First-principles data

Task: estimate the r2SCAN result for CrNi3 (R-3m).
Answer: mean density of states in a window of roughly ±0.2 eV centred on EF 1.290 states/eV per atom, average vF 2.830 10⁵ m/s, DOS spin polarization near EF -38.60 % and highest spin magnetic moment among all atomic sites 0.611 Bohr magnetons

Task: estimate the LDA result for AgCuNiSn (F-43m) (+1.5% biaxial strain in the (001) plane).
Answer: mean density of states in a window of roughly ±0.2 eV centred on EF 0.421 states/eV per atom and average vF 7.932 10⁵ m/s

Q: What does r2SCAN give for BiCu6Ga (Pmm2)?
A: The mean density of states in a window of roughly ±0.2 eV centred on EF is 0.275 states/eV per atom.

Q: What does rSCAN give for SeTe2Zn3 (P-3m1)?
A: The mean density of states in a window of roughly ±0.2 eV centred on EF is 0.320 states/eV per atom.

When Co (Fm-3m) is measured, the Young's modulus is 199.7 GPa (β (fcc), 298 K) and the C11 is 225 GPa (298 K). When Co (P63/mmc) is measured, the shear modulus is 75 GPa.
Task: estimate the PBEsol result for β-Co.
Answer: mean density of states in a window of roughly ±0.2 eV centred on EF 1.138 states/eV per atom, average vF 3.768 10⁵ m/s, DOS spin polarization near EF -74.08 %, VRH shear modulus G 114.6 GPa, VRH Young's modulus 296.8 GPa and c11 331.5 GPa

As measured, Au4V (I4/m) has an ordered moment of 1 μB (for V, pulsed-field magnetization).
Q: What does r2SCAN give for Au4V (I4/m)?
A: The mean density of states in a window of roughly ±0.2 eV centred on EF is 0.596 states/eV per atom, the DOS spin polarization near EF is 49.79 % and the highest spin magnetic moment among all atomic sites is 2.089 Bohr magnetons.

Q: What does WC give for Au7Cu3 (C2) (biaxial ε∥ = +3%, (100) plane) (remark: doubtful: the k-mesh, or the interpolation on it, may be too coarse)?
A: The mean density of states in a window of roughly ±0.2 eV centred on EF is 0.353 states/eV per atom.

Task: estimate the PBEsol result for Co3Ge2SiTi3 (P-62m) (biaxial ε∥ = +0.5%, (0001) plane) (remark: doubtful: the average over energy may be far from the value at the Fermi level itself, and can even change the other way).
Answer: mean density of states in a window of roughly ±0.2 eV centred on EF 0.878 states/eV per atom